Calculated properties

1. cobalt(II) telluride (CoTe) in P63/mmc: DFT (PBEsol) unit cell dimension a 3.847 angstrom, length of lattice vector c 5.200 angstrom, mass per unit volume 9.295 g/cm^3, mean nearest-neighbour distance 2.574 angstrom, minimum atomic pair distance r_min 2.574 angstrom [lab value: a = 3.89, c = 5.373 Å (B8_1), density = 8.77 g/cm³ (B8)]
2. hafnium niobium aluminum carbide (HfNbAlC) in P-3m1, substitutional Ti on the Hf site, sublattice concentration 1/8: DFT (PBEsol) unit cell dimension a 3.159 angstrom, length of lattice vector c 14.03 angstrom, average distance from the impurity site to the 3 nearest atoms 2.124 angstrom, relative variation of the volume per atom -1.047 %
3. hafnium (Hf) in Fm-3m: DFT (PBE) unit cell dimension a 4.487 angstrom
4. intermetallic TaW, (100) thin film, slab thickness of about 8 Å: DFT (PBEsol) unit cell dimension a 4.514 angstrom, lattice parameter b 4.563 angstrom, mean nearest-neighbour distance 2.668 angstrom, thickness between the outermost atoms 6.247 angstrom
5. Li2MgAg4Zn in R-3m: DFT (PBE) unit cell dimension a 4.547 angstrom, length of lattice vector c 22.30 angstrom
6. barium zirconium ruthenium oxide (Ba2ZrRuO6) in P4/mmm: DFT (r2SCAN) unit cell dimension a 4.115 angstrom, length of lattice vector c 8.215 angstrom
7. Ga1 Ge2 Sb1 Te5 in P3m1: rev-vdW-DF2 unit cell dimension a 4.200 angstrom, length of lattice vector c 16.67 angstrom
8. indium gallium arsenide (InGa2As3) in I-4m2: DFT (PBE) unit cell dimension a 4.160 angstrom, length of lattice vector c 17.77 angstrom, mass per unit volume 5.175 g/cm^3, mean nearest-neighbour distance 2.530 angstrom, avg. distance from In to its 4 NNs 2.645 angstrom
9. yttrium indium nitride (Y3InN4) in R-3m, substitutional Zr on the Y site (site 1 of 2), sublattice concentration 1/12: DFT (r2SCAN) unit cell dimension a 3.422 angstrom, length of lattice vector c 33.01 angstrom, average distance from the impurity site to the 6 nearest atoms 2.307 angstrom, relative variation of the volume per atom -1.343 %
10. scandium indium oxide (ScInO3) in R3c: DFT (PBEsol) unit cell dimension a 5.396 angstrom, length of lattice vector c 14.40 angstrom, mass per unit volume 5.701 g/cm^3, mean nearest-neighbour distance 2.070 angstrom, avg. distance from Sc to its 6 NNs 2.123 angstrom
11. rock-salt yttrium antimonide, substitutional Sr on the Y site, sublattice concentration 1/16: DFT (PBE) unit cell dimension a 6.234 angstrom, average distance from the impurity site to the 6 nearest atoms 3.200 angstrom, relative variation of the volume per atom 1.330 %
12. cobalt nickel silicide (CoNiSi4) in R-3m, substitutional Al on the Si site (10-fold site), sublattice concentration 1/16: DFT (PBE) unit cell dimension a 3.816 angstrom, length of lattice vector c 18.71 angstrom, average distance from the impurity site to the 10 nearest atoms 2.557 angstrom, relative variation of the volume per atom 0.909 %
13. intermetallic MgPb2 in P-6m2, substitutional Au on the Mg site, with 25% gold: DFT (PBEsol) unit cell dimension a 3.463 angstrom, length of lattice vector c 15.61 angstrom, average distance from the impurity site to the 12 nearest atoms 3.218 angstrom, relative variation of the volume per atom -1.377 %
14. WMo2Ge6 in C222: DFT (PBE) unit cell dimension a 4.850 angstrom, lattice parameter b 8.381 angstrom, length of lattice vector c 6.812 angstrom
15. cadmium selenite (CdSeO3) in Pnma, substitutional N on the O site (1-fold site), with 4.17% nitrogen: DFT (PBEsol) unit cell dimension a 6.288 angstrom, lattice parameter b 8.099 angstrom, length of lattice vector c 5.326 angstrom, average distance from the impurity site to its closest neighbour 1.754 angstrom, relative variation of the volume per atom 0.380 %
16. ordered MgTe0.25Se0.75 in P-43m: DFT (r2SCAN) unit cell dimension a 6.068 angstrom
17. ordered Sn0.1Si0.4Ge0.5 in I-4, substitutional B on the Si site, with 25% boron: DFT-LDA unit cell dimension a 8.593 angstrom, length of lattice vector c 5.483 angstrom, average distance from the impurity site to the 4 nearest atoms 2.082 angstrom, relative variation of the volume per atom -8.252 %
18. ordered Na0.5Li0.5Ta0.5Nb0.5O3 in R3: DFT (PBEsol) unit cell dimension a 5.335 angstrom, length of lattice vector c 13.77 angstrom, mass per unit volume 5.869 g/cm^3, mean nearest-neighbour distance 1.975 angstrom, avg. distance from Ta to its 6 NNs 1.993 angstrom, avg. distance from Nb to its 6 NNs 1.990 angstrom
19. Sn3Si5 in R3m, In substituting for Sn (site 1 of 3), 1 in 12: DFT (PBE) unit cell dimension a 4.174 angstrom, length of lattice vector c 41.25 angstrom, average distance from the impurity site to the 4 nearest atoms 2.634 angstrom, relative variation of the volume per atom -0.083 %
20. Al2 As2 Cs2 O7 in C2: DFT (r2SCAN) unit cell dimension a 11.44 angstrom, lattice parameter b 8.916 angstrom, length of lattice vector c 5.490 angstrom
21. NbO in Pm-3m, Ta substituting for Nb, 1 in 12: DFT (r2SCAN) unit cell dimension a 4.217 angstrom, average distance from the impurity site to the 4 nearest atoms 2.094 angstrom, relative variation of the volume per atom -0.003 %
22. potassium iron arsenide (KFe2As2) in I4/mmm: DFT (PBEsol) unit cell dimension a 3.691 angstrom, length of lattice vector c 13.86 angstrom [lab value: a = 3.842, c = 13.861 Å (ThCr2Si2 type, X-ray diffraction)]
23. scandium monogermanide (ScGe) in Cmcm: DFT (PBEsol) unit cell dimension a 3.970 angstrom, lattice parameter b 10.01 angstrom, length of lattice vector c 3.742 angstrom, mass per unit volume 5.253 g/cm^3, mean nearest-neighbour distance 2.667 angstrom, minimum atomic pair distance r_min 2.597 angstrom [lab value: a = 4.007, b = 10.06, c = 3.762 Å (powder, diffraction, on the paper's own axes)]
24. ordered Al0.5Ga0.5CuO2 in P-3m1: DFT (PBEsol) unit cell dimension a 2.912 angstrom, length of lattice vector c 11.37 angstrom